Simulation summary

[PBEsol] orthorhombic WRuCu2 intermetallic [#40] (remark: without LO-TO splitting): highest zone-center phonon frequency = 258 cm-1
[PET-OMAD-S (machine-learned potential)] Mo4AlSnC2 [P-6m2] (remark: without LO-TO splitting): highest zone-center phonon frequency = 610 cm-1
[r2SCAN] monoclinic ordered Na0.5Li1.5SrS2 [#8], on the lattice of NaLi3Sr2Se4 (remark: without LO-TO splitting): highest zone-center phonon frequency = 337 cm-1
[r2SCAN] HgZn4SSe4 [R3m] (remark: without LO-TO splitting): highest zone-center phonon frequency = 317 cm-1
[r2SCAN+D3(BJ)] α-AuF6O2, at 3 GPa (remark: without LO-TO splitting): highest zone-center phonon frequency = 1827 cm-1
[PBEsol] tetragonal AgAs2Ga3Te2 [#115] (remark: without LO-TO splitting): highest zone-center phonon frequency = 251 cm-1
[MACE-MPA-0 (machine-learned potential)] α-ThSi2-type LaSi2 [I41/amd] (remark: without LO-TO splitting): highest zone-center phonon frequency = 354 cm-1
[PBEsol] zinc-blende TeZn, +4.5% shear strain between [001] and [110] (remark: without LO-TO splitting): highest zone-center phonon frequency = 185 cm-1; vs observed: unstrained TeZn (zinc blende, F-43m): highest zone-centre phonon = 177 cm⁻¹ (single crystal, 300 K, off-resonance Raman)
[r2SCAN+D3(BJ)] trigonal S7Se3Sn3Ti2 [#156], -0.75% uniaxial strain along [11-20] (remark: doubtful; without LO-TO splitting): highest zone-center phonon frequency = 374 cm-1
[MACE-MPA-0 (machine-learned potential)] cubic ordered Ta0.5Nb0.5Cr2 [#216], on the lattice of HfNbCr4 (remark: without LO-TO splitting): highest zone-center phonon frequency = 268 cm-1
[PET-OMAD-S (machine-learned potential)] rhombohedral sodium tantalum nitride (NaTaN2) [#166] (remark: without LO-TO splitting): highest zone-center phonon frequency = 664 cm-1
[PBEsol] orthorhombic lutetium vanadium oxide (LuVO4) [#63] (remark: without LO-TO splitting): highest zone-center phonon frequency = 935 cm-1; vs observed: LuVO4 (I41/amd): highest zone-centre phonon = 899 cm⁻¹ (Raman)
[SevenNet-l3i5 (machine-learned potential)] hexagonal ScHf3Zr2 intermetallic [#189] (remark: without LO-TO splitting): highest zone-center phonon frequency = 140 cm-1
[PET-OMAD-S (machine-learned potential)] cubic NbMo intermetallic [#227] (remark: without LO-TO splitting): highest zone-center phonon frequency = 249 cm-1
[PBEsol] orthorhombic ScMgAl intermetallic [#74] (remark: without LO-TO splitting): highest zone-center phonon frequency = 441 cm-1
[r2SCAN] GeSi2N4 [Fd-3m] (remark: without LO-TO splitting): highest zone-center phonon frequency = 955 cm-1
[HSE06] tetragonal rubidium chromium bromide (Rb2CrBr4) [#139], on the lattice of Rb2CrCl4 (remark: without LO-TO splitting): highest zone-center phonon frequency = 241 cm-1
[PET-OMat-S (machine-learned potential)] HfZrMoRh [P4mm], at 6 GPa (remark: without LO-TO splitting): highest zone-center phonon frequency = 218 cm-1
[HSE06] tetragonal NNi2Si2Sr [#139], +3% uniaxial strain along [100] (remark: without LO-TO splitting): highest zone-center phonon frequency = 954 cm-1
[PBEsol] FeGe2 [I4/mcm], -0.8% uniaxial strain along [001] (remark: without LO-TO splitting): highest zone-center phonon frequency = 315 cm-1
[SOGGA11] tetragonal AgCuSe4SiZn [#82] (remark: without LO-TO splitting): highest zone-center phonon frequency = 402 cm-1
[SevenNet-0 (machine-learned potential)] Rh5Zn [P4/mmm], +2.4% biaxial strain in the (001) plane, other dimensions held (remark: without LO-TO splitting): highest zone-center phonon frequency = 186 cm-1
[SevenNet-l3i5 (machine-learned potential)] monoclinic CoNi3Al2 intermetallic [#10] (remark: without LO-TO splitting): highest zone-center phonon frequency = 352 cm-1
[r2SCAN] monoclinic Ge2Si7Sn3 [#8] (remark: without LO-TO splitting): highest zone-center phonon frequency = 468 cm-1